orthorhombic strontium zirconium oxide (Pnma) by DFT (PBE) -> unit cell dimension a 5.882 Å, b-axis lattice constant 8.264 Å, unit cell dimension c 5.830 Å, density 5.317 g cm⁻³, mean distance to the closest neighbouring atom 2.199 Å, average bond length from Sr to its 8 closest atoms 2.731 Å; vs experimental value: a = 5.821, b = 8.208, c = 5.801 Å (orthorhombic perovskite, Pnma setting, powder XRD, on the paper's own axes), density 5.52 g/cm³ (theoretical (X-ray) density, alternative report)
HfNb₂CN₂ (Immm) by DFT (PBEsol) -> atomic volume 11.0 Å3/atom
Hf₂Zr₂CN₃ (112̄0) (P3̄m1), slab thickness = 6.3 Å by DFT (PBEsol) -> electronic DOS in a window of about ±0.2 eV centered on the Fermi energy 0.651 states/eV per atom
V₂Mn (0001) (P3̄m1), slab thickness = 10.4 Å by DFT (PBE) (remark: doubtful) -> surface energy 2.80 J/m2
calcium fluoride (Fm3̄m) by DFT (PBEsol) -> atomic volume 13.3 Å3/atom; vs experimental value: volume 13.59 Å³/atom (diffraction)
Ga₄PN₃ (P4̄3m) by DFT (PBE) -> atomic volume 13.8 Å3/atom
quartz (silicon dioxide) (P3₁21) by DFT (PBEsol) -> unit cell dimension a 4.958 Å, unit cell dimension c 5.453 Å; vs experimental value: a = 4.91, c = 5.4 Å (α-quartz)
WMoS4, sheet, under +1% of biaxial strain in its plane by DFT (PBE) -> valence band maximum below the vacuum level 5.83 eV